First-principles data

We ran r²SCAN+rVV10 on P_Se (site 2 of 3) in Pb3SnSSe3 in Pmm2 (1 in 12) and found that its calculated energy gap between occupied and unoccupied states is 0.000 eV.

We ran DFT-LDA on Nb_W (site 1 of 3) in Ta3W3Mo in Cm (1 in 12) and found that its DOS within ~0.4 eV of EF is 0.677 states/eV per atom.

We ran r²SCAN on SnGe3SeSTe2 in Pm and found that its calculated VBM–CBM gap is 0.31 eV.

When the (100) surface of Mg2Cd2HgTe5 in Imm2 (6.9 Å film) is calculated with MS0, the conduction band minimum below the vacuum level is 3.52 eV.

When SrTa2O6 in C2/m is calculated with HSE, the lattice constant a is 10.01 Å, the lattice parameter b is 3.865 Å, the c lattice constant is 7.576 Å, the calculated density is 6.830 g/cm3, the ⟨dNN⟩ is 1.943 Å and the ∠(a, c) of the conventional cell is 115.2 deg.

We ran B3LYP on neutral V_As (site 3 of 5) in In3Al3As5Sb in P3m1 (36-atom cell) (remark: doubtful) and found that its total magnetic moment per cell is 0.500 Bohr magnetons and its largest local spin magnetic moment μ_spin is 0.057 Bohr magnetons.

When a (110) slab of NbRu2RhAl2 in P4mm (8.6 Å film) is calculated with DFT-LDA, the work function φ is 4.85 eV.

When neutral Ge_i in SnGe8C in Cm (30-atom cell) is calculated with BEEF-vdW, the DOS within ~0.4 eV of EF is 0.189 states/eV per atom.

We ran SevenNet-0 (machine-learned potential) on a neutral La vacancy (next to 16 Al) in La2AuAl7 in P4mm (40-atom cell, from the pure elements) and found that its E_form is 3.06 eV.

We ran N12-SX on Cd2SeTe in I-42d and found that its harmonic average of the effective mass of holes over crystal directions is 0.270 m0.

When a (110) slab of V3W3N4 in P4mm (8.2 Å film) is calculated with MS-B86bl, the DOS within ~0.2 eV of EF is 0.655 states/eV per atom.

When Nb4MoGe3 in I4/mcm is calculated with r²SCAN, the lattice constant a is 10.12 Å, the c lattice constant is 5.096 Å, the calculated density is 8.729 g/cm3, the ⟨dNN⟩ is 2.647 Å and the separation of the closest pair of atoms is 2.548 Å.

When Se_P (site 2 of 2) in Sc8P3S4 in C2/m (1 in 6) is calculated with OFR2, the DOS within ~0.4 eV of EF is 0.441 states/eV per atom.

We ran r²SCAN on Cd_Nb in Sr2AlNbO6 in Fm-3m (1 in 4) and found that its total magnetic moment per cell is 3 Bohr magnetons and its largest local spin magnetic moment μ_spin is 0.287 Bohr magnetons.

When neutral Ba_i in NaBa4CuC2O10 in I-42m (36-atom cell) is calculated with GGA-PBEsol, the calculated energy gap between occupied and unoccupied states is 0.566 eV.

When neutral V_Pd in PdAl3 in Pnma (32-atom cell, Pd-rich) is calculated with MACE-MPA-0 (machine-learned potential), the E_form is 2.49 eV.

When a (10-10) slab of Cu3Sn2Bi in P63/mmc (10.9 Å film) is calculated with HSE, the calculated VBM–CBM gap is 0.00 eV.

When a (10-10) slab of Zr6AlAs2 in P-62m (12.7 Å film) is calculated with r²SCAN+D3(BJ), the DOS within ~0.2 eV of EF is 0.911 states/eV per atom.

When a neutral Cl vacancy in Al2Te2ClBr in Cm (36-atom cell) is calculated with M05, the calculated widest gap in the density of states around EF is 1.728 eV, the calculated energy gap between occupied and unoccupied states is 1.728 eV, the total magnetic moment per cell is 1 Bohr magnetons and the largest local spin magnetic moment μ_spin is 0.213 Bohr magnetons.

We ran HSE on Ce_Zr in cubic BaZrO3 (1 in 7) and found that its substitutional energy is 0.78 eV.

We ran r²SCAN on a (11-20) slab of Sr2CoCuP2 in P-6m2 (7.8 Å film) and found that its net magnetic moment μ is 0.33 μB/atom.

When a thin film exposing the (110) face of Fe4PtNi (about 8 Å thick (on the ordered crystal's own axes), with Co for the outermost Fe) is calculated with r²SCAN, the DOS within ~0.2 eV of EF is 0.651 states/eV per atom, the spin polarization around the Fermi energy is -53.62 % and the largest local spin magnetic moment μ_spin is 3.086 Bohr magnetons.

When AlIn3O6 in Imm2 is calculated with r²SCAN, the cell volume per atom is 12.7 Å³ per atom.

We ran HSE on Sr2TiO3F2 in P4/nmm and found that its lattice constant a is 3.773 Å, its c lattice constant is 15.78 Å, its calculated density is 4.569 g/cm3, its ⟨dNN⟩ is 2.152 Å and its separation of the closest pair of atoms is 1.735 Å. Experiment gives it a = 3.805, c = 15.566 Å (295 K, powder XRD).

When Ti2Br4ICl in Pm is calculated with DFT-LDA, the cell volume per atom is 26.1 Å³ per atom.

When Ag substituting for Ni in delta-Al3Ni2 in P-3m1 (1 in 12) is calculated with OFR2, the DOS within ~0.4 eV of EF is 0.273 states/eV per atom.

When Ca2Pd3NiAs4 in P-4m2 is calculated with r²SCAN, the DOS within ~0.4 eV of EF is 0.487 states/eV per atom.

We ran HSE on a (100) slab of Rh2CoSb in I4/mmm (7.9 Å film) and found that its calculated VBM–CBM gap is 0.00 eV.

We ran r²SCAN+rVV10 on orthorhombic CsMnO4 in Pnma and found that its calculated widest gap in the density of states around EF is 2.383 eV and its calculated energy gap between occupied and unoccupied states is 2.383 eV.

We ran r²SCAN on the (110) surface of Ca2LaNi in P4mm (5.0 Å film) and found that its surface energy γ is 0.56 J/m^2.

When neutral Si_i in Zn2Si3O8 in C2/m (39-atom cell, from the pure elements) is calculated with HSE, the E_form is 2.30 eV.

We ran DFT-LDA on Ni_Cu in L12 AuCu3 in Pm-3m (1 in 24) (remark: doubtful: it includes the strain energy of another functional's geometry) and found that its substitutional energy is 0.13 eV.